{"formula": "wurtzite InN", "sg": "P63mc", "experiment": "formation enthalpy -19.3 kJ/mol (wurtzite)", "xc": "B3LYP", "energy of formation [eV per atom]": 0.1}
{"formula": "Na2In2GeSe6", "sg": "Cc", "experiment": "band gap 2.47 eV (powder, UV-vis-NIR diffuse reflectance)", "xc": "HSEsol", "calculated least direct gap [eV]": 2.41}
{"formula": "B4C (boron carbide)", "sg": "Cm", "experiment": "B4C (B4C type, R-3m): Poisson's ratio 0.207; B4C (R-3m): shear modulus 188 GPa (ceramic, hot pressed); B4C (rhombohedral, R-3m): Young's modulus 448 GPa", "xc": "B3LYP", "isotropic shear modulus [GPa]": 219, "isotropic Young's modulus [GPa]": 504, "isotropic Poisson's ratio": 0.153}
{"formula": "Cd4P2I3", "sg": "Pbca", "case": "on the r2SCAN+rVV10 structure", "xc": "HSE06 with spin-orbit coupling", "calculated band gap [eV]": 2.3}
{"formula": "rock salt silver bromide", "experiment": "volume 24.07 Å³/atom (diffraction)", "xc": "PET-OMATPES (a learned potential that was trained on r2SCAN), at its own relaxed structure and not DFT's", "volume [Å³ per atom]": 24}
{"formula": "YCu2", "sg": "Imma", "experiment": "a = 4.308, b = 6.891, c = 7.303 Å (diffraction, on the paper's own axes)", "xc": "DFT (r2SCAN)", "lattice constant a [Å]": 4.295, "lattice constant b [Å]": 6.859, "lattice constant c [Å]": 7.196}
{"formula": "KCu3S2", "sg": "C2/m", "case": "single point on the r2SCAN geometry", "experiment": "band gap 1.46 eV (powder, UV-vis absorption)", "xc": "r2SCANh", "calculated band gap [eV]": 1.4}
{"formula": "Sc5Ge3", "sg": "P63/mcm", "xc": "PET-MAD (a learned potential that was trained on r2SCAN), at its own relaxed structure and not DFT's", "energy of formation [eV per atom]": -0.9}
{"formula": "orthorhombic cesium lead bromide", "sg": "Pnma", "case": "geometry from r2SCAN plus rVV10 nonlocal correlation", "xc": "TASK", "calculated least direct gap [eV]": 3.33}
{"formula": "Ag8GeS6", "sg": "Pna2_1", "case": "single point on the r2SCAN geometry", "experiment": "band gap 1.4 eV (single crystal)", "xc": "an optimally tuned hybrid with spin-orbit coupling", "calculated least direct gap [eV]": 1.72}
{"formula": "α-molybdenum trioxide", "case": "geometry from r2SCAN plus rVV10 nonlocal correlation", "experiment": "MoO3 (orthorhombic alpha-MoO3, Pnma): smallest direct gap 3.2 eV (nanostructure, diffuse reflectance spectroscopy)", "xc": "G0W0 from r2SCAN", "calculated least direct gap [eV]": 4.61}
{"formula": "LaRu4P12", "sg": "Im-3", "xc": "rVV10", "volume [Å³ per atom]": 16}
{"formula": "BaB6", "sg": "Pm-3m", "experiment": "a = 4.252 Å (cubic)", "xc": "r2SCANh", "lattice constant a [Å]": 4.264}
{"formula": "GdRh", "sg": "Pm-3m", "experiment": "volume 20.27 Å³/atom (diffraction)", "xc": "vdW-DF3-opt2", "volume [Å³ per atom]": 20}
{"formula": "CoGa2O4 (cobalt gallate)", "sg": "Imma", "case": "r2SCAN+U relaxed structure", "experiment": "CoGa2O4 (Fd-3m): optical gap 3.55 eV (single crystal, melt-grown bulk, ellipsometry)", "xc": "HISS", "calculated band gap [eV]": 3.8}
{"formula": "C15 HfZn2", "sg": "Fd-3m", "xc": "r2SCAN0", "energy of formation [eV per atom]": -0.3}